Calculated properties

formula; symmetry; case; lab value; method; remark; result
TiHfGe₂; Amm2; -; -; GGA-PBEsol; -; volume per atom 16.9 Å^3/atom
Bi₂MnCa; I4̄m2; +3% uniaxial strain along [100]; -; GGA-PBEsol; doubtful; near-Fermi-level density of states (DOS, window half-width ≈ 0.2 eV) 0.271 states/eV per atom
Sr2MgWO6; I4/m; -3% biaxial strain in the (001) plane, other dimensions held; -; revPBE+SOC; doubtful; electron effective mass m* 1.34 m_0
ZrAl₂SrO₆; I4̄2m; at 10 GPa; -; GGA-PBEsol; -; dilatation ΔV/V -4.525 %
ZnCd₃S₄; P4̄3m; at 4.5 GPa; -; r²SCAN; -; volume per atom 22.3 Å^3/atom
alpha-zirconium; -; -; -; LDA; -; lowest Γ-point phonon frequency excluding acoustic modes (imaginary reported as negative) 50.97 cm-1
VK₂CS; P6̄m2; -; -; BLYP; -; volume per atom 24.3 Å^3/atom
ZrTiO₄ (zirconium titanate); P2₁/m; +1.5% biaxial strain in the (100) plane; -; GGA-PBE; -; volume per atom 11.4 Å^3/atom
HgGeBi₂; P3m1; on the lattice of HgSiBi2; -; GGA-PBEsol; -; "near-Fermi-level density of states (DOS, window half-width ≈ 0.2 eV) 0.494 states/eV per atom; mean carrier speed at the Fermi energy 4.714 10⁵ m/s"
Cs2CdSnCl6; P4/mmm; -; -; PET-OMAD-S (machine-learned potential); -; "polycrystalline shear modulus in the Voigt-Reuss-Hill approximation 12.78 GPa; Young's modulus (Voigt–Reuss–Hill average) 33.21 GPa; elastic stiffness coefficient c11 58.25 GPa; elastic stiffness coefficient c12 10.39 GPa; elastic stiffness coefficient c13 12.88 GPa; elastic stiffness coefficient c33 60.00 GPa"
TiBa₃O₅; I4/mcm; -; -; GGA-PBE; -; volume per atom 18.3 Å^3/atom
InTi; P4/mmm; -; -; LDA; -; "near-Fermi-level density of states (DOS, window half-width ≈ 0.2 eV) 0.882 states/eV per atom; mean carrier speed at the Fermi energy 3.429 10⁵ m/s"
SnMnNP; P3m1; -; -; MACE-MPA-0 (machine-learned potential); -; volume per atom 16.8 Å^3/atom
CdKSb; P4/nmm; -0.75% uniaxial strain along [110]; -; SevenNet-0+D3(BJ) (machine-learned potential); -; volume per atom 31.1 Å^3/atom
VZrCaSrO₆; Pmmm; -; -; CHGNet 0.3.0 (machine-learned potential); without LO-TO splitting; highest phonon wavenumber at q = 0 (without LO–TO splitting) 838 cm-1
cubic diamond (carbon); -; at 4 GPa; C (Fd-3m) at ambient pressure: volume = 5.67 Å³/atom (283 K, diffraction); PET-OMAD-S (machine-learned potential); -; volume per atom 5.6 Å^3/atom
AlIn₃O₆; R3; -; -; GGA-PBEsol; doubtful: it includes the strain energy of another functional's geometry; E_form -1.95 eV atom⁻¹
PbZrO₃ (lead zirconium oxide); Amm2; +3.38% shear strain between [001] and [010]; -; GGA-PBE; -; "E_strained − E_unstrained 1.422 meV per atom; shear stress 0.898 GPa"
TaNbCo3Ga; P-6m2; -; -; r²SCAN; -; near-Fermi-level density of states (DOS, window half-width ≈ 0.4 eV) 1.189 states/eV per atom
Zn₂CdO₃; P6₃mc; +0.8% uniaxial strain along [0001]; -; GGA-PBEsol; -; "lattice parameter a 3.305 Å; unit cell dimension c 16.63 Å; D_calc 6.148 g/cm^3; ⟨d_NN⟩ 1.992 Å; shortest Zn–neighbor distance in the first coordination shell 1.940 Å; longest Zn bond length in the first coordination shell 2.006 Å"
L11 CuNi; R3̄m; -; -; revPBE; doubtful; "near-Fermi-level density of states (DOS, window half-width ≈ 0.2 eV) 0.826 states/eV per atom; electron spin polarization in an energy window around E_F -29.82 %"
Sn₅C₄Ge; R3m; -0.75% biaxial strain in the (0001) plane; -; rev-vdW-DF2; -; volume per atom 18.2 Å^3/atom
olivine lithium iron arsenate; -; -; -; GGA-PBEsol; -; volume per atom 11.0 Å^3/atom
Ni₂Co₃Ge₂Si₃; Cmmm; -; -; PBE+D3(BJ); -; "near-Fermi-level density of states (DOS, window half-width ≈ 0.2 eV) 0.564 states/eV per atom; electron spin polarization in an energy window around E_F -16.36 %; highest spin magnetic moment among all atomic sites 0.528 Bohr magnetons"